We ran PBEsol on NbP in I4₁md and found that its V/N is 15.5 Å^3/atom. We ran r²SCAN on Sc₃Pt₂ in P3̄m1 and found that its V/N is 20.3 Å^3/atom. When Pb4S3Te in Cmmm is calculated with LDA, the V/N is 26.3 Å^3/atom. When Sn₃NO₄F₃ in R3 is calculated with PBEsol, the V/N is 17.3 Å^3/atom. When RuIn₃ in P4₂/mnm is calculated with rMS-RPBEl (remark: doubtful: the cell isn't fully relaxed), the V/N is 22.5 Å^3/atom. When Ag₄BC in P4/mmm is calculated with r²SCAN, the V/N is 14.6 Å^3/atom. When K2GaInO4 in P2/m is calculated with r²SCAN+D3(BJ)-ATM, the V/N is 13.2 Å^3/atom. We ran PET-OMat-S (machine-learned potential) on Ga₂NSb in Pmc2₁ (ε_[100] = -2.4%, uniaxial) and found that its V/N is 19.2 Å^3/atom. We ran PET-OMAD-S (machine-learned potential) on ordered Hf₀.₅Zr₀.₅B₂ in P6/mmm and found that its V/N is 9.9 Å^3/atom. We ran HSE06 on Cd2Ge2AsP3 in C2 (+1% uniaxial strain along [100]) and found that its V/N is 23.3 Å^3/atom. When ordered RuAl₀.₅Ga₀.₅ in P4/mmm is calculated with r²SCAN+rVV10, the V/N is 13.3 Å^3/atom. We ran MACE-MPA-0 (machine-learned potential) on W₅Mo₄ in I4/mmm (pressure: 5 GPa) and found that its V/N is 15.7 Å^3/atom. When CaMgTe2 in R-3m is calculated with r²SCAN, the V/N is 29.3 Å^3/atom. When chalcopyrite AgAlS2 in I-42d is calculated with r²SCAN, the V/N is 21.2 Å^3/atom. Experimentally, AgAlS2 (I-42d) has a volume of 20.80 Å³/atom (diffraction). We ran PET-MAD-S 1.6 (machine-learned potential) on La₂Cu₄Zn₂GaSn in C222 and found that its V/N is 18.7 Å^3/atom. We ran PBEsol on MgYScHfO₆ in R3 ((0001) plane strained biaxially by -3.6%) and found that its V/N is 11.5 Å^3/atom. We ran BLYP on SrMg₆Ga₂ in P4/mmm and found that its V/N is 24.6 Å^3/atom. When Cs2MoF5 in P4/mmm (-0.75% biaxial strain in the (001) plane) is calculated with PET-OMat-S (machine-learned potential) (remark: not the ground state), the V/N is 24.3 Å^3/atom. We ran r²SCAN on ordered Hf₀.₅Zr₀.₅O₂ in P2/c and found that its V/N is 14.2 Å^3/atom. When Re₃Ag in Cmmm is calculated with LDA, the V/N is 14.9 Å^3/atom. We ran PBEsol on D019 Fe₃Sn ((0001) plane strained biaxially by +1.2%) and found that its V/N is 13.4 Å^3/atom. Experimentally, unstrained Fe3Sn (P63/mmc) has a volume of 13.98 Å³/atom (diffraction). When B₂PSb in R3m ((112̄0) plane strained biaxially by +3%) is calculated with PET-OMat-S (machine-learned potential), the V/N is 15.7 Å^3/atom. We ran r²SCAN on CoPd₅ in Cmmm and found that its V/N is 14.5 Å^3/atom. We ran HISS on ordered In₀.₁₂₅Ga₀.₃₇₅Al₀.₅P in R3m and found that its V/N is 20.8 Å^3/atom. We ran PET-MAD-S 1.6 (machine-learned potential) on CuBC₄N₄ in P4̄3m and found that its V/N is 15.6 Å^3/atom. We ran SevenNet-l3i5 (machine-learned potential) on ordered Ba₂Sb₀.₅As₀.₅ in Cmcm and found that its V/N is 42.2 Å^3/atom. We ran PET-MAD-S 1.6+D3(BJ) (machine-learned potential) on ordered CsK₁.₅Na₀.₅H₂Cl in C2 and found that its V/N is 29.7 Å^3/atom. We ran CHGNet 0.3.0 (machine-learned potential) on WC-type ZrTe (remark: doubtful: it relaxed to a cell whose proportions differ from the given one's by over 8%) and found that its V/N is 24.3 Å^3/atom. When it is measured, the volume is 23.68 Å³/atom (diffraction). We ran r²SCAN on ordered Cd₀.₅Zn₀.₅S₀.₅Se₀.₅ in Pmm2 ((001) plane strained biaxially by +1.2%) and found that its V/N is 24.2 Å^3/atom. When BaCu₂GeS₄ in P3₁21 is calculated with r²SCAN, the V/N is 21.6 Å^3/atom. Experimentally, BaCu2GeS4 (P31) has a volume of 21.65 Å³/atom (diffraction). We ran r²SCAN on Cu₅Pd in R32 and found that its V/N is 12.1 Å^3/atom. When Cd₂SnPbGe₂P₂As₂ in P1 ((100) plane strained biaxially by -0.8%) is calculated with PBEsol, the V/N is 23.7 Å^3/atom.